Computed values

With rev-vdW-DF2, we obtain for Ge$_{2}$SbGaTe$_{5}$ [#156] ((0001) biaxial strain, ε$_{∥}$ = +2%, ε$_{⊥}$ = 0) a mean distance to the nearest neighbour of 2.954 Å, a shortest distance from Sb to its first shell of neighbours of 3.024 Å and a longest distance from Sb to its first shell of neighbours of 3.213 Å.

With DFT-PBEsol, we obtain for Ta$_{5}$NbC$_{2}$N$_{4}$ [#8] a density of states within about 0.4 eV of the Fermi level of 0.230 states/eV per atom.

Calculations on Sr$_{3}$NdV$_{4}$O$_{12}$ [#8] with PBE+U yield a formation energy of -2.99 eV per atom.

With DFT (LDA), we obtain for 1T-TaSe$_{2}$ (at 2 gigapascals) a calculated band gap of 0.00 eV. In the lab, TaSe2 (phase not stated) at ambient pressure shows a band gap of 0 eV (a metal, no gap).

With PET-OMat-S (machine-learned potential), we obtain for GeSiO4 [I-4] (+2% uniaxial strain along [001]) a volume of 16.0 Å³ per atom.

With DFT-PBE, we obtain for B3 ZnO a volume of 12.3 Å³ per atom. Experiment gives ZnO (P63mc) a volume of 11.90 Å³/atom (293 K, diffraction).

With DFT-PBE, we obtain for Sc4YN5 [R-3m] a formation energy of -1.85 eV per atom.

Calculations on ZrWGa$_{6}$ [#12] (+2% isotropic strain within the (010) plane) with DFT-PBE yield a longest distance from W to its first shell of neighbours of 2.994 Å and a strain normal to the (010) plane of -1.548 %.